Calculated properties

According to HSE06 hybrid DFT, HgGa$_4$As$_4$Se (R3m, rhombohedral) has a calculated smallest direct gap of 0.896 eV.

According to evGW0@r2SCAN, Ag$_2$CdGeTe$_2$Se$_2$ (C2, monoclinic) (-0.75% (100) biaxial strain) has a calculated smallest direct gap of 0.607 eV.

At the GW (G₀W₀@r2SCAN) level, SrYScTe4 (P2/m) (+2.4% biaxial strain in the (001) plane, other dimensions held) shows a calculated smallest direct gap of 1.894 eV.

At the DD-RSH-CAM level, Pb$_6$S$_3$SeTe$_2$ (C2/m, monoclinic) (+1.8% [010]/[100] shear strain) shows a calculated smallest direct gap of 0.691 eV.

According to HSE06 hybrid DFT, Cs2ScInI4Br2 (P-1) has a calculated smallest direct gap of 2.922 eV.

According to HSE06 hybrid DFT, MgCd$_2$S$_2$Te (P3m1, trigonal) (+4.5% biaxial strain in (0001), no Poisson relaxation) has a calculated smallest direct gap of 1.114 eV, an energy relative to the unstrained cell of 36.41 meV/atom and a mean in-plane stress, positive in tension of 4.251 GPa.

According to GW (G₀W₀@r2SCAN), germanium (Cmcm, orthorhombic) has a calculated smallest direct gap of 0.823 eV.

According to DD-r2SCANH, ScInAl$_2$N$_4$ (P2/m, monoclinic) (at p = 2 GPa) has a calculated smallest direct gap of 3.304 eV.

According to HSE06 hybrid DFT, scheelite-type scandium vanadate (I4$_1$/a, tetragonal) has a calculated smallest direct gap of 3.980 eV. In the lab, ScVO4 (I41/amd) shows an optical gap of 3.49 eV (77 K, lowest band of the luminescence excitation spectrum).

At the PBE0+SOC level, ordered InP$_{0.4}$As$_{0.6}$ (R3m, rhombohedral) shows a calculated smallest direct gap of 1.151 eV. When InP0.4As0.6 (alloy, F-43m) is measured, the band gap is 0.79 eV (film, 77 K, photoluminescence).

According to HSE06+D3(BJ), gamma-gallium selenide (R3m, rhombohedral) has a calculated smallest direct gap of 1.854 eV. In experiments on GaSe (R3m), the band gap is 2.0 eV.

At the DFT-LDA level, In$_2$Ga$_2$AlP$_5$ (I$\bar{4}$m2, tetragonal) shows a calculated smallest direct gap of 1.162 eV.

According to HSE06 hybrid DFT, ZrPt$_2$SSe$_5$ (Cm, monoclinic) has a calculated smallest direct gap of 1.387 eV and a hole mass (harmonic mean over directions) of 0.524 m_e.

At the GW (G₀W₀@r2SCAN) level, SrSb$_2$SnO$_6$ (R3, rhombohedral) (uniaxial strain ε = +3% along [0001]) shows a calculated smallest direct gap of 4.845 eV.

At the HISS level, Ag$_3$SO$_4$F (P$\bar{4}$3m, cubic) (at p = 8 GPa) shows a calculated smallest direct gap of 4.807 eV.

According to HSE06 hybrid DFT, Mg$_2$Hg$_2$S$_3$Se (R3m, rhombohedral) (-1% (11$\bar{2}$0) biaxial strain) has a calculated smallest direct gap of 1.111 eV, an energy relative to the unstrained cell of 1.374 meV/atom and a mean in-plane stress, positive in tension of -0.873 GPa.

According to mBJ, CsIrO$_2$ (R$\bar{3}$m, rhombohedral) has a calculated smallest direct gap of 2.321 eV.

According to AM05, Sr$_2$Ca$_2$Bi$_2$S (I4/mmm, tetragonal) (uniaxial strain ε = -1.5% along [001]) has a calculated smallest direct gap of 0.602 eV.

At the HSE06 hybrid DFT level, LuSi2NbO8 (I-4m2) shows a calculated smallest direct gap of 4.463 eV.

At the DFT (PBEsol) level, Al$_2$STe$_2$ (Imm2, orthorhombic) shows a calculated smallest direct gap of 2.228 eV.

According to DSH, NaMg$_2$AlS$_4$ (I$\bar{4}$2m, tetragonal) has a calculated smallest direct gap of 5.546 eV.

According to HSE06 hybrid DFT, Sr$_2$ThCu$_2$S$_5$ (C2/m, monoclinic) has a calculated smallest direct gap of 2.035 eV.

At the HSE06 hybrid DFT level, MgSc$_2$GeO$_6$ (P$\bar{3}$m1, trigonal) (-1.6% (0001) biaxial strain) shows a calculated smallest direct gap of 1.196 eV.

According to HSE06+D3, Na2TeI6 (P-31m) has a calculated smallest direct gap of 2.691 eV.

At the HSE06 hybrid DFT level, Na2BeGeSe3S (P1) shows a calculated smallest direct gap of 3.253 eV.

At the GW (G₀W₀@r2SCAN) level, Cu2AlBSe4 (I-4) shows a calculated smallest direct gap of 2.288 eV.

At the DFT (PBEsol) level, Y$_2$TeSeF$_2$ (C2/m, monoclinic) (+1% (010) biaxial strain) shows a calculated smallest direct gap of 0.699 eV.

At the HSE06 hybrid DFT level, Na6OTe2 (P-3m1) shows a calculated smallest direct gap of 2.417 eV.

According to DFT (PBEsol), GaAl$_2$N$_3$ (P$\bar{3}$m1, trigonal) (+2% [11$\bar{2}$0] uniaxial strain, lateral dimensions fixed) has a calculated smallest direct gap of 3.741 eV. When GaAl2N3 (alloy, P63mc) is measured, the band gap is 4.87 eV (film, optical transmittance and reflectance).

At the HSE06 hybrid DFT level, ordered AlAs$_{0.5}$Sb$_{0.5}$ (Pmm2, orthorhombic) (in the Ga$_2$AsSb lattice) shows a calculated smallest direct gap of 1.239 eV.

According to r2SCAN meta-GGA, Rb$_2$KTeH (P4/mmm, tetragonal) has a calculated smallest direct gap of 3.192 eV.

At the HSE06 hybrid DFT level, Ga$_3$AlP$_2$Sb$_2$ (Cmm2, orthorhombic) (uniaxial strain ε = +3% along [001]) shows a calculated smallest direct gap of 0.882 eV, an energy relative to the unstrained cell of 5.703 meV/atom and a uniaxial stress, positive in tension of 2.551 GPa.